Q: What does HISS give for In4Nb2Ca [I4/mmm, #139]?
A: The V/N is 22.0 Å³/atom.

Task: estimate the PBEsol result for AlCd2AgSe4 [Cm, #8].
Answer: V/N 26.1 Å³/atom

Q: What does LDA give for SnZnNa2SSe3 [Cm, #8]?
A: The V/N is 24.1 Å³/atom.

Q: What does MACE-MPA-0 (machine-learned potential) give for TiCo4Al5 [P4/mmm]?
A: The V/N is 12.5 Å³/atom.

Task: estimate the r2SCAN+rVV10 result for Sr2MgIn3 [Cm].
Answer: V/N 29.6 Å³/atom

Task: estimate the PET-MAD-S 1.6+D3(BJ) (machine-learned potential) result for C11H15CuCl2N2O2 [P1, #1] (P = 4 GPa).
Answer: V/N 8.2 Å³/atom

Experimentally, C5H4N2O3S2 (P-1) at ambient pressure has a volume of 11.38 Å³/atom (293 K, diffraction).
Q: What does r2SCAN+rVV10 give for C5H4N2O3S2 [P-1, #2] (P = 2 GPa)?
A: The V/N is 9.8 Å³/atom.

Q: What does r²SCAN give for Ag4BaSb2 [R-3m, #166]?
A: The V/N is 24.8 Å³/atom.

Q: What does PBEsol give for GaZnLa [C2/m, #12]?
A: The V/N is 21.6 Å³/atom.

Task: estimate the r²SCAN result for ordered Ca3Mo0.5W0.5O6 [R-3, #148] (uniaxial [11-20] strain of +2%).
Answer: V/N 14.1 Å³/atom

In the lab, Sn4Au (Aea2) shows a volume of 24.84 Å³/atom (diffraction).
Q: What does SevenNet-l3i5 (machine-learned potential) give for η-Sn4Au [Ccce, #68]?
A: The V/N is 26.3 Å³/atom.

Task: estimate the HSE06 result for K2HfHF5 [Amm2] (at 8 GPa).
Answer: V/N 12.1 Å³/atom

When CuInS2 (I-42d) is measured, the volume is 21.20 Å³/atom (diffraction).
Task: estimate the PBEsol result for CuAu-ordered CuInS2 [P-4m2].
Answer: V/N 20.8 Å³/atom

Task: estimate the EAM (force field) result for Co7Pt3 [Amm2, #38].
Answer: V/N 12.1 Å³/atom

Q: What does SCAN give for Ba2ZrPbO6 [P4/mmm]?
A: The V/N is 15.2 Å³/atom.

Q: What does PBEsol give for SnZnCl6 [R-3, #148]?
A: The V/N is 22.7 Å³/atom.

Q: What does PET-MAD-S 1.6 (machine-learned potential) give for Sr3Zn [P4/mmm]?
A: The V/N is 41.8 Å³/atom.

Task: estimate the PBEsol result for ordered Mg0.5Hg0.5Se0.25Te0.75 [R3m, #160] (remark: doubtful: it relaxed to a cell whose proportions differ from the given one's by over 8%).
Answer: V/N 32.4 Å³/atom

Task: estimate the PBEsol result for Sn4CuAg4Au [Pm, #6] ((100) plane strained biaxially by +1%).
Answer: V/N 20.8 Å³/atom

Task: estimate the r²SCAN result for HgGeS [Pmn21, #31].
Answer: V/N 25.4 Å³/atom

Task: estimate the PET-OMat-S (machine-learned potential) result for Al5Ga3N7As [P3m1, #156].
Answer: V/N 12.5 Å³/atom

Task: estimate the HSE06 result for Pd5CoSi3 [I-4m2, #119].
Answer: V/N 14.5 Å³/atom

Q: What does rVV10 give for C8H26Al2N4 [P-1, #2]?
A: The V/N is 8.2 Å³/atom.

Q: What does r²SCAN give for Zn4BeS3Se2 [I-4m2, #119]?
A: The V/N is 19.7 Å³/atom.

Task: estimate the PET-OMat-S (machine-learned potential) result for ordered Ge3Sn0.5Si1.5C3 [Pm, #6] ((001) plane strained biaxially by -1%).
Answer: V/N 14.1 Å³/atom

Experiment gives C16H28N2O2Zn (C2) a volume of 8.84 Å³/atom (110 K, diffraction).
Task: estimate the rVV10 result for C16H28N2O2Zn [C2, #5].
Answer: V/N 8.5 Å³/atom

Q: What does AM05 give for Au3W [Pmmn, #59]?
A: The V/N is 16.4 Å³/atom.

Q: What does PBEsol give for GaAl4PAs4 [Imm2]?
A: The V/N is 22.4 Å³/atom.

Experimentally, Al5Mo (R-3c) has a volume of 15.47 Å³/atom (diffraction).
Q: What does r²SCAN give for Al5Mo [R32, #155]?
A: The V/N is 15.1 Å³/atom.

Task: estimate the PET-OMAD-S (machine-learned potential) result for MgSbTe2I [C2/m].
Answer: V/N 31.7 Å³/atom

Q: What does r²SCAN give for Ag2PtCu4Al3 [P3m1]?
A: The V/N is 15.8 Å³/atom.

Measurements on TaNi2 (I4/mmm) find a volume of 13.23 Å³/atom (diffraction).
Q: What does PBEsol give for TaNi2 [Cmmm]?
A: The V/N is 12.7 Å³/atom.